Simulation summary

Task: estimate the r2SCAN+D3(BJ) result for W$_3$VS$_2$Se$_4$Te$_2$ (No. 156).
Answer: heat of formation -0.59 eV/atom

Q: What does rev-vdW-DF2 give for Ta$_8$SeS$_3$ (No. 107)?
A: The cell volume per atom is 17.5 A^3/atom.

Q: What does GGA-PBEsol give for gamma''-NbNi$_3$ (No. 139)?
A: The density of states within about 0.2 eV of the Fermi energy is 0.415 states/eV per atom and the Fermi-surface average of v$_F$ is 4.047 10⁵ m/s.

Q: What does r2SCAN meta-GGA give for Ni$_6$ZnPb (No. 187)?
A: The a-axis lattice constant is 5.229 Å, the lattice constant c is 4.154 Å, the density is 10.55 g/cm^3 and the average nearest-neighbor distance ⟨d$_{NN}$⟩ is 2.503 Å.

Task: estimate the r2SCAN meta-GGA result for CuBr$_2$ (copper(II) bromide) (No. 122).
Answer: density 4.586 g/cm^3, average nearest-neighbor distance ⟨d$_{NN}$⟩ 2.367 Å, a-axis lattice constant 5.542 Å, lattice constant c 10.53 Å and mean distance between the copper site and the 4 closest atoms 2.367 Å
Experiment gives CuBr2 (monoclinic, C2/m) a density of 4.77 g/cm³ (298 K).

Task: estimate the BEEF-vdW result for Li$_2$MnCl$_4$ (No. 82) (all spins aligned parallel).
Answer: calculated electronic band gap 3.04 eV

Q: What does GGA-PBEsol give for rock-salt scandium nitride?
A: The cell volume per atom is 11.2 A^3/atom.
Measurements on it find a volume of 10.94 Å³/atom (diffraction).

Task: estimate the HSE06 hybrid DFT result for YTaPb (No. 129).
Answer: cell volume per atom 24.3 A^3/atom

Q: What does EAM (force field) give for Fe$_2$PtPd$_4$Ni$_5$ (No. 6) (+2.25% equibiaxial strain in (001), other strain components zero)?
A: The energy relative to the unstrained structure is 13.31 meV atom⁻¹ and the ⟨σ$_∥$⟩ (tension positive) is 7.074 GPa.

Q: What does r2SCAN meta-GGA give for Ba$_4$Zr$_4$O$_{11}$ (No. 38)?
A: The heat of formation is -3.47 eV/atom.

Q: What does r2SCAN+rVV10 give for CCl$_2$Se$_4$ (No. 33)?
A: The calculated direct band gap is 2.065 eV.

Task: estimate the r2SCAN meta-GGA result for CaVMnP$_2$ (No. 119) (remark: doubtful).
Answer: longitudinal wave velocity of the polycrystalline aggregate 4.991 km s⁻¹, speed of sound (shear waves, polycrystal) 2.728 km s⁻¹ and Θ$_D$ (elastic) 347.7 K

Task: estimate the r2SCAN meta-GGA result for MnGeO3 (C2/c) (spins ferromagnetic).
Answer: net spin moment 1.00 μ_B/atom

Task: estimate the r2SCAN meta-GGA result for AgCuSO$_4$ (No. 82).
Answer: a-axis lattice constant 5.739 Å, lattice constant c 5.640 Å, density 4.782 g/cm^3 and average nearest-neighbor distance ⟨d$_{NN}$⟩ 1.708 Å

Task: estimate the GGA-PBEsol result for Lu$_2$SiSe (No. 166).
Answer: lowest q = 0 optical phonon frequency ν$_{opt}$ (minus sign if imaginary) 98.24 cm⁻¹

Q: What does r2SCAN meta-GGA give for Ba$_2$Li$_2$STeF$_2$ (No. 99)?
A: The heat of formation is -2.68 eV/atom.

Q: What does PET-OMAD-S (machine-learned potential) give for Li2MoO4 (Fd-3m) (remark: without LO-TO splitting)?
A: The highest Γ-point phonon frequency is 896 cm⁻¹.

Task: estimate the MACE-MPA-0 (machine-learned potential) result for Pt$_2$MoTeSe$_5$ (No. 8) (remark: doubtful: it relaxed to a cell whose proportions differ from the given one's by over 8%).
Answer: shear modulus (VRH average) 11.09 GPa, Young's modulus (Voigt–Reuss–Hill average) 29.21 GPa, VRH Poisson's ratio 0.317, longitudinal wave velocity of the polycrystalline aggregate 2.343 km s⁻¹, speed of sound (shear waves, polycrystal) 1.212 km s⁻¹ and Θ$_D$ (elastic) 138.8 K

Q: What does DFT-LDA give for MgMnZn (No. 129) (remark: doubtful: it includes the strain energy of another functional's geometry)?
A: The heat of formation is 0.03 eV/atom.

Q: What does HSE06 hybrid DFT give for MnRhAsO (No. 59) (90° magnetic spiral)?
A: The maximum local spin moment is 4.294 Bohr magnetons.

Task: estimate the HSE06 hybrid DFT result for V$_2$WSiGe$_5$ (No. 1) (uniaxial strain ∥ [010]: -1.2%).
Answer: density of states within about 0.2 eV of the Fermi energy 0.259 states/eV per atom, energy relative to the unstrained structure 2.073 meV atom⁻¹ and uniaxial stress (+ tensile, − compressive) -3.811 GPa

Task: estimate the GGA-PBEsol result for Mn$_2$Au$_{10}$AlIn (No. 139) (without spin polarization).
Answer: cell volume per atom 17.6 A^3/atom

Task: estimate the GGA-PBEsol result for LaZnSb (No. 194).
Answer: cell volume per atom 24.9 A^3/atom

Q: What does AM05 give for C$_2$H$_6$Mg (No. 14) (remark: doubtful: it includes the strain energy of another functional's geometry)?
A: The heat of formation is -0.02 eV/atom.

Q: What does GLLB-SC give for Cs$_3$Rb$_2$CuBiSb (No. 160) (P = 2 GPa)?
A: The average electron effective mass is 0.23 m_0.

Task: estimate the optB86b-vdW result for Ca$_3$Ga$_4$Pb$_2$ (No. 12).
Answer: density of states within about 0.2 eV of the Fermi energy 0.326 states/eV per atom

Q: What does GGA-PBEsol give for BeZnPb$_2$As$_4$ (No. 40)?
A: The heat of formation is 0.03 eV/atom.

Q: What does PBEsol+DMFT give for Pd3Sn (Fm-3m) (on the lattice of Cu3Sn)?
A: The calculated electronic band gap is 0.00 eV.

Task: estimate the r2SCAN meta-GGA result for Cd2Be3O5 (I-4m2) (remark: doubtful).
Answer: directionally averaged hole effective mass (harmonic mean) 0.832 m_0

Q: What does DFT-LDA give for Sc$_2$Ti$_2$BiSb (No. 107)?
A: The heat of formation is -0.62 eV/atom.

Q: What does MACE-MPA-0 (machine-learned potential) give for AlCo$_2$Cu$_4$ (No. 1)?
A: The lowest q = 0 optical phonon frequency ν$_{opt}$ (minus sign if imaginary) is 126.5 cm⁻¹.

Q: What does PET-MAD-S 1.6+D3(BJ) (machine-learned potential) give for Au$_2$AlGaSe$_4$ (No. 23)?
A: The cell volume per atom is 24.0 A^3/atom.